formula  symmetry  case  method  calculated widest gap near the Fermi level [eV]  calculated gap between filled and empty levels [eV]  observed
Mg2ZnO3  P-3m1  biaxially strained by +3% in the (0001) plane ({111} in cubic notation)  LDA  2.898  2.898  -
lithium gallium ditelluride  P-4m2  -  HSE06@PBE  1.383  1.383  LiGaTe2 (I-42d): band gap 2.41 eV